According to DD-RSH-CAM+SOC, CaF2 in P-62m has a theoretical smallest valence-to-conduction band gap at the same k-point of 13.37 eV. When CaF2 (Fm-3m) is measured, the smallest direct gap is 12.1 eV (far-UV reflectance).
At the LC-ωPBE level, Sr2ScNbO6 in R-3 (at the lattice parameters of Sr2ScBiO6) shows a theoretical smallest valence-to-conduction band gap at the same k-point of 10.05 eV.
At the mTASK level, ordered Mg0.875Zn0.125O in R-3m shows a theoretical smallest valence-to-conduction band gap at the same k-point of 5.535 eV.
At the DSH level, SiSH2 in Cm shows a theoretical smallest valence-to-conduction band gap at the same k-point of 3.824 eV.
At the MS1 level, ordered Mg0.5Zn0.5Se in Pmn2_1 (remark: doubtful: it relaxed to a cell whose proportions differ from the given one's by over 8%) shows a theoretical smallest valence-to-conduction band gap at the same k-point of 2.156 eV.
At the HSE06 level, InB2P2Sb in P3m1 (remark: doubtful) shows a theoretical smallest valence-to-conduction band gap at the same k-point of 0.216 eV.
According to mBJ, delafossite ScCuO2 in R-3m has a theoretical smallest valence-to-conduction band gap at the same k-point of 2.331 eV. Experiment gives it an optical gap of 3.88 eV (3-layer polytype, powder, UV-vis absorption spectra).
At the mTASK level, ordered Sn0.25Si0.75 in R3m (at the lattice parameters of GeSi3) (remark: doubtful: the gap is so narrow that the bands may be crossed or inverted) shows a theoretical smallest valence-to-conduction band gap at the same k-point of 1.053 eV.
At the r²SCAN0 level, LiZn2GaS4 in I-42m shows a theoretical smallest valence-to-conduction band gap at the same k-point of 4.789 eV.
At the M06 level, Li2HgBr4 in I-42m (at 1.5 GPa) shows a theoretical smallest valence-to-conduction band gap at the same k-point of 4.189 eV.
At the MS-B86bl level, scheelite ScVO4 (+0.75% (001) biaxial strain) shows a theoretical smallest valence-to-conduction band gap at the same k-point of 2.600 eV. Experimentally, unstrained ScVO4 (I41/amd) has an optical gap of 3.49 eV (77 K, lowest band of the luminescence excitation spectrum).
At the GFN1-xTB (tight binding) level, B3N2As in P3m1 (external pressure of 4 GPa) shows a theoretical smallest valence-to-conduction band gap at the same k-point of 0.921 eV.
At the HSE06 level, NaMgHgSb in F-43m shows a theoretical smallest valence-to-conduction band gap at the same k-point of 0.722 eV.
According to DD-r²SCANH, SrSiTeO6 in P-6c2 (at the lattice parameters of BaSiTeO6) has a theoretical smallest valence-to-conduction band gap at the same k-point of 7.048 eV.
According to rMS-RPBEl, K2Ag2TiSe4 in C222 has a theoretical smallest valence-to-conduction band gap at the same k-point of 1.795 eV.
At the LDA level, Li2MgCdP2 in P-4m2 shows a theoretical smallest valence-to-conduction band gap at the same k-point of 1.458 eV.
According to DD-RSH-CAM+SOC, Mg2CdZnSe4 in P-4m2 has a theoretical smallest valence-to-conduction band gap at the same k-point of 3.122 eV.
At the GW (G0W0@r²SCAN) level, Ba3HfZr2O9 in P-3m1 (+1.12% shear strain between [0001] and [11-20]) shows a theoretical smallest valence-to-conduction band gap at the same k-point of 5.117 eV.
According to HSE06, SrPbTi2O6 in Pmm2 (at the lattice parameters of CaPbTi2O6) has a theoretical smallest valence-to-conduction band gap at the same k-point of 4.160 eV.
At the HSE06 level, BeCd3Se2Te2 in Cmm2 shows a theoretical smallest valence-to-conduction band gap at the same k-point of 1.768 eV.
According to PBEsol, ordered AlP0.8Sb0.2 in Imm2 has a theoretical smallest valence-to-conduction band gap at the same k-point of 0.407 eV.
According to PBEsol, LiScPtSi in F-43m (+1% (001) biaxial strain) has a theoretical smallest valence-to-conduction band gap at the same k-point of 1.641 eV.
According to HSE06, Ta3NbCo4Ge4 in P-43m has a theoretical smallest valence-to-conduction band gap at the same k-point of 2.026 eV.
At the TPSSh level, K2CaMgAs2 in P-4m2 shows a theoretical smallest valence-to-conduction band gap at the same k-point of 1.996 eV.
According to vdW-DF2, ordered Ga0.25Al0.75N in P-43m ((001) plane strained biaxially by +1.5%, remaining dimensions unchanged) has a theoretical smallest valence-to-conduction band gap at the same k-point of 2.908 eV. Measurements on Ga0.25Al0.75N (alloy, wurtzite, P63mc) find a band gap of 5.25 eV (film, 300 K, deep-UV photoluminescence).
At the DD-PBE0 level, Sr3Sc2Cu2O5Se2 in I4/mmm shows a theoretical smallest valence-to-conduction band gap at the same k-point of 2.896 eV. Experiment gives it a band gap of 2.9 eV.
According to r2SCAN, CaBeSe2 in Cm has a theoretical smallest valence-to-conduction band gap at the same k-point of 2.287 eV.
At the evGW0@r²SCAN level, KTaP2 in I-42d shows a theoretical smallest valence-to-conduction band gap at the same k-point of 1.621 eV.
According to HSE06, FeIn3 in P4_2/mnm has a theoretical smallest valence-to-conduction band gap at the same k-point of 0.871 eV.
According to HSE06, AuAsO4 in C2/c (at the lattice parameters of AuPO4) has a theoretical smallest valence-to-conduction band gap at the same k-point of 3.854 eV.
According to HSE06, SrPbSSe in P4/mmm has a theoretical smallest valence-to-conduction band gap at the same k-point of 1.408 eV.
At the r2SCAN level, GeSn3O8 in Pmmm shows a theoretical smallest valence-to-conduction band gap at the same k-point of 1.589 eV.